Simulation summary

ordered Cd0.5Mg0.5S in R3m, (0001) plane strained biaxially by +1% by PBE → lattice parameter a 4.156 Å, unit-cell parameter c 19.95 Å, crystal density 3.353 g cm⁻³, average nearest-neighbor distance ⟨dNN⟩ 2.499 Å, shortest Cd–neighbor distance in the first coordination shell 2.561 Å, maximum first-shell bond length around cadmium 2.571 Å
Zn3SSe2 in P3m1, [1-100] axis strained uniaxially by -0.5% by PBEsol → lattice parameter a 3.908 Å, unit-cell parameter c 9.619 Å, crystal density 5.022 g cm⁻³, average nearest-neighbor distance ⟨dNN⟩ 2.376 Å, shortest Zn–neighbor distance in the first coordination shell 2.320 Å, maximum first-shell bond length around zinc 2.444 Å
Rb2K3Cl5 in C2/m, -1% biaxial strain in the (001) plane by PBEsol → lattice parameter a 15.93 Å, unit-cell parameter b 5.290 Å, unit-cell parameter c 6.655 Å, crystal density 2.865 g cm⁻³, average nearest-neighbor distance ⟨dNN⟩ 3.217 Å, shortest Rb–neighbor distance in the first coordination shell 3.269 Å
LiAgTa2O6 in R32 by PBEsol → lattice parameter a 5.349 Å, unit-cell parameter c 13.79 Å, crystal density 8.350 g cm⁻³, average nearest-neighbor distance ⟨dNN⟩ 2.026 Å, shortest Ag–neighbor distance in the first coordination shell 2.276 Å, maximum first-shell bond length around silver 2.276 Å
Ni4SiGe3 in Pm, -2.4% biaxial strain in the (100) plane by r2SCAN → lattice parameter a 5.428 Å, unit-cell parameter b 3.315 Å, unit-cell parameter c 5.624 Å, crystal density 7.889 g cm⁻³, average nearest-neighbor distance ⟨dNN⟩ 2.306 Å, shortest Si–neighbor distance in the first coordination shell 2.256 Å
B2 AuZn in Pm-3m, under 10 GPa by PBEsol → lattice parameter a 3.064 Å, crystal density 15.15 g cm⁻³, average nearest-neighbor distance ⟨dNN⟩ 2.653 Å, shortest Zn–neighbor distance in the first coordination shell 2.653 Å, maximum first-shell bond length around zinc 2.653 Å, relative volume change -5.701 %; vs experiment: AuZn (Pm-3m) at ambient pressure: a = 3.147 Å (diffraction)
B4N3P in Imm2 by PBE+D3(BJ) → lattice parameter a 2.671 Å, unit-cell parameter b 13.17 Å, unit-cell parameter c 4.726 Å, crystal density 2.322 g cm⁻³, average nearest-neighbor distance ⟨dNN⟩ 1.513 Å
KScSn2O6 in Pmm2 by PBE → lattice parameter a 3.450 Å, unit-cell parameter b 7.819 Å, unit-cell parameter c 5.212 Å, crystal density 4.931 g cm⁻³, average nearest-neighbor distance ⟨dNN⟩ 2.097 Å, shortest Sn–neighbor distance in the first coordination shell 1.988 Å